Simulation summary

r2SCAN predicts that monoclinic Zr<sub>2</sub>CO (C2/c) has a V/N of 12.6 A^3/atom.
r2SCAN+rVV10 gives H in an interstitial position (H<sub>i</sub>) in cubic ScHf<sub>3</sub>P<sub>4</sub> (Pm-3m) an E<sub>b</sub> of one added H atom of -1.30 eV, a ΔV on adding one H atom of 4.0 Å^3 and a change in total cell magnetisation on addition of one hydrogen atom of 0.00 μ_B.
HSE06 gives monoclinic Gd<sub>2</sub>ScGaO<sub>6</sub> (P2<sub>1</sub>/c) a net magnetization of 0.00 μB per atom.
r2SCANh gives triclinic Cd<sub>7</sub>TlP<sub>16</sub> (P1) a calculated band gap with SOC of 1.17 eV, a D<sub>calc</sub> of 4.36 g cm⁻³ and an energy relative to competing phases of 39 meV per atom.
r2SCAN+rVV10 gives the orthorhombic TiTa<sub>2</sub>Co<sub>3</sub>Si<sub>2</sub>P(130) surface (Imm2) (remark: about 0.7 eV less on a face of like energy) an ionisation energy I at the semilocal level of 4.95 eV and an EA (semi-local DFT) of 3.50 eV.
DD-r2SCANH with spin-orbit coupling predicts that monoclinic CdP<sub>2</sub>H (C2/c) has a difference between the lowest direct and fundamental band gaps (E<sub>dir</sub> − E<sub>g</sub>) in DD-r2SCANH of 0.11 eV.
HSE06 predicts that orthorhombic Rb<sub>2</sub>ZnBe<sub>2</sub>Te<sub>4</sub> (Ibam) has a calculated energy band gap of 2.75 eV.
r2SCAN predicts that the tetragonal Ag<sub>4</sub>PbMg<sub>13</sub>In<sub>2</sub>Te<sub>20</sub>(100) surface (I-4) has a work function φ of 5.44 eV.
DD-RSH-CAM with spin-orbit coupling gives monoclinic NaLaTi<sub>2</sub>O<sub>6</sub> (C2/m) a calculated E<sub>g</sub>^dir − E<sub>g</sub> (DD-RSH-CAM) of 0.04 eV.
r2SCAN predicts that the (221) surface of Nb3Ge (P4/mmm) has a γ<sub>surf</sub> of 1.74 J m⁻².
r2SCAN gives Cs3ZnCl5 (I4/mcm) a V/N of 34.6 A^3/atom. As measured, it has a volume of 34.39 Å³/atom (292 K, diffraction).
r2SCAN+rVV10 predicts that tetragonal RaTa<sub>18</sub>Mo<sub>16</sub>As<sub>4</sub> (P4/mmm) has a net magnetization of 0.00 μB per atom.
OFR2 predicts that orthorhombic NaNiSn (Pnma) has a V/N of 19.0 A^3/atom.
r2SCAN predicts that orthorhombic YMnGe (Pnma) has a net magnetization of 0.00 μB per atom.
HSE06 predicts that orthorhombic TiVO<sub>4</sub> (C222<sub>1</sub>) has a net magnetization of 0.17 μB per atom.
r2SCAN+rVV10 predicts that hexagonal Mg<sub>3</sub>BN<sub>3</sub> (P6<sub>3</sub>/mmc) has a V/N of 12.3 A^3/atom. In the lab, Mg3BN3 (P63/mmc) shows a volume of 12.46 Å³/atom (diffraction).